{"compound": "tetragonal BeSO4", "space_group": "No. 82", "system": "+2% isotropic strain within the (001) plane", "method": "DFT-PBEsol", "volume per atom [Å³ per atom]": 12.2, "measured": "unstrained BeSO4 (I-4): volume = 11.59 Å³/atom (diffraction)"}
{"compound": "trigonal CdMgSe2", "space_group": "No. 156", "method": "DFT-PBE", "calculated E_g (direct) [eV]": 1.312}
{"compound": "MgGeN2", "space_group": "R-3m", "method": "PET-OMat-S (machine-learned potential)", "arithmetic mean of the Voigt and Reuss shear moduli [GPa]": 139.9, "polycrystalline Young's modulus (Hill) [GPa]": 336.6, "C11 [GPa]": 427.2, "C12 [GPa]": 110.5, "C13 [GPa]": 46.84, "C33 [GPa]": 440.4}
{"compound": "rock-salt LaTe", "system": "-4.5% isotropic strain within the (111) plane", "method": "DFT-PBE", "frequency of the lowest Γ-point optical mode (negative values denote imaginary frequencies) [1/cm]": 144.8}
{"compound": "tetragonal CdHgTe2", "space_group": "No. 115", "method": "r²SCANh", "calculated E_g [eV]": 0.84}
{"compound": "tetragonal B2AlN3", "space_group": "No. 119", "method": "HSE06@PBE", "calculated E_g [eV]": 4.58}
{"compound": "KLiI2", "space_group": "P4/mmm", "method": "DFT-PBEsol", "arithmetic mean of the Voigt and Reuss shear moduli [GPa]": 7.97, "polycrystalline Young's modulus (Hill) [GPa]": 20.42, "largest normal-mode wavenumber at the simulation cell's Brillouin-zone center [1/cm]": 157.8, "ν_H": 0.280, "speed of sound (longitudinal, polycrystalline) [km s⁻¹]": 2.741, "transverse acoustic velocity v_T in polycrystalline form [km s⁻¹]": 1.515}
{"compound": "silver subfluoride (Ag2F)", "space_group": "P-3m1", "system": "-1% uniaxial strain along [1-100]", "method": "RPBE", "volume per atom [Å³ per atom]": 16.6, "measured": "unstrained Ag2F (P-3m1): volume = 14.56 Å³/atom (diffraction)"}
{"compound": "cubic double perovskite Ba2MgWO6", "method": "DFT (LDA)", "calculated E_g (direct) [eV]": 2.896}
{"compound": "tetragonal ScGaAl2N4", "space_group": "No. 111", "system": "+3.6% equibiaxial strain in (001), other strain components zero", "method": "PW91", "remark": "without LO-TO splitting", "highest-frequency Γ mode without LO–TO splitting [1/cm]": 642}
{"compound": "rhombohedral TiMoGe", "space_group": "No. 160", "method": "DFT-PBEsol", "ρλ figure of merit for basal-plane transport [10⁻¹⁶ Ω m²]": 21.18, "ρλ figure of merit for c-axis transport [10⁻¹⁶ Ω m²]": 23.03}
{"compound": "rock-salt BaS", "space_group": "Fm-3m", "system": "-1% biaxial strain in the (001) plane", "method": "DFT-PBEsol", "ν_H": 0.270, "speed of sound (longitudinal, polycrystalline) [km s⁻¹]": 4.388, "transverse acoustic velocity v_T in polycrystalline form [km s⁻¹]": 2.462, "elastic Debye temperature θ_D [K]": 258.7}
{"compound": "orthorhombic HfTiSi4", "space_group": "No. 22", "method": "optB88-vdW", "formation enthalpy [eV/atom]": -0.41}
{"compound": "GeSiC2", "space_group": "P-6m2", "system": "-3% uniaxial strain along [1-100], other dimensions held", "method": "DFT-HSE06", "calculated E_g [eV]": 2.26}
{"compound": "trigonal MgZnO2", "space_group": "No. 156", "system": "+1.5% strain applied along the [0001] axis", "method": "HSE06@PBE", "calculated E_g [eV]": 3.54, "measured": "MgZnO2 (alloy, P63mc): band gap = 4.5 eV (film)"}
{"compound": "wurtzite ZnS", "space_group": "P63mc", "system": "+0.75% biaxial strain in the (0001) plane", "method": "DFT-PBEsol", "calculated E_g [eV]": 2.14, "measured": "unstrained ZnS (2H, P63mc): band gap = 3.91 eV (2 K, gap at Gamma)"}
{"compound": "hexagonal La2O3", "space_group": "No. 164", "system": "+1.2% isotropic strain within the (0001) plane", "method": "PET-OMat-S (machine-learned potential)", "E_strained − E_unstrained [meV/atom]": 3.104, "mean biaxial stress (tension positive) [GPa]": 2.431}
{"compound": "rock-salt NaBr", "space_group": "No. 225", "method": "DFT-PBEsol", "C44 [GPa]": 9.19, "ν_H": 0.264, "speed of sound (longitudinal, polycrystalline) [km s⁻¹]": 3.414, "transverse acoustic velocity v_T in polycrystalline form [km s⁻¹]": 1.932, "elastic Debye temperature θ_D [K]": 216.3, "measured": "C44 = 9.96 GPa (cubic, single crystal, 298 K), Poisson's ratio = 0.264 (NaCl structure, polycrystal, 298 K, Voigt-Reuss-Hill average of single-crystal constants, from single-crystal elastic constants), longitudinal speed of sound = 3.357 km/s (rock salt, 298 K, Hill average of single-crystal elastic constants, ultrasonic pulse), transverse speed of sound = 1.912 km/s (NaCl structure, polycrystal, derived from elastic constants and density, VRH average), Debye temperature = 225 K (cubic, single crystal)"}
{"compound": "C14 CaMg2", "method": "PET-OMAD-S (machine-learned potential)", "volume per atom [Å³ per atom]": 27.6, "measured": "volume = 28.74 Å³/atom (293 K, diffraction)"}
{"compound": "CuAu-type InGaP2", "method": "DFT (LDA)", "formation enthalpy [eV/atom]": -0.29}
{"compound": "tetragonal BeMoO4", "space_group": "No. 82", "method": "optB86b-vdW", "remark": "doubtful", "conduction-band effective mass [mₑ]": 3.68}
{"compound": "CsCl-type RhAl", "method": "DFT-r2SCAN", "volume per atom [Å³ per atom]": 13.4}
{"compound": "cubic OsSi", "space_group": "No. 198", "system": "same cell size and shape as CoSi", "method": "DFT-HSE06", "remark": "doubtful: the step to a band edge, which was taken from another method's bands, may not hold here", "calculated E_g (direct) [eV]": 0.634, "measured": "unstrained OsSi (cubic FeSi type, P213): band gap = 0.34 eV (300 K)"}
{"compound": "tetragonal B2AsSb", "space_group": "No. 115", "system": "+3.6% isotropic strain within the (001) plane", "method": "HSE06@PBE", "calculated E_g [eV]": 0.76}
{"compound": "ZnAl2O4 spinel", "space_group": "Fd-3m", "system": "+2.4% uniaxial strain along [001], other dimensions held", "method": "rigid-ion Morse (force field)", "E_strained − E_unstrained [meV/atom]": 4.737, "axial stress under uniaxial loading (tensile positive) [GPa]": 6.657}
{"compound": "TiNbMoAl", "space_group": "F-43m", "method": "DFT-r2SCAN", "bulk elastic modulus [GPa]": 173}
{"compound": "cubic Ti3AlB", "space_group": "No. 221", "method": "DFT-PBEsol", "volume per atom [Å³ per atom]": 15.1}
{"compound": "hexagonal KSnAs", "space_group": "No. 186", "method": "PET-OMAD-S (machine-learned potential)", "volume per atom [Å³ per atom]": 30.8, "measured": "volume = 31.21 Å³/atom (diffraction)"}
{"compound": "B3As2Sb", "space_group": "P3m1", "method": "PBEsol on HSE06 bands with spin–orbit coupling", "one-third of the trace of the electron mobility tensor at 300 K [cm2/V·s]": 837.9, "μ_n (⊥ c, T = 300 K) [cm2/V·s]": 848.5, "electron mobility μ_e in the c direction at 300 K [cm2/V·s]": 816.7, "hole mobility at 300 K averaged over x, y and z [cm2/V·s]": 2770, "in-plane (ab) hole mobility at 300 K [cm2/V·s]": 3680, "c-axis hole mobility at 300 K [cm2/V·s]": 951.2}
{"compound": "cubic WNb", "space_group": "No. 221", "method": "DFT-PBEsol", "volume per atom [Å³ per atom]": 16.5}
{"compound": "hexagonal KSnBi", "space_group": "No. 186", "method": "DFT-PBEsol", "formation enthalpy [eV/atom]": -0.27}
{"compound": "rhombohedral CaCN2", "space_group": "No. 166", "method": "GW (G0W0 from PBEsol)", "calculated E_g (direct) [eV]": 6.149}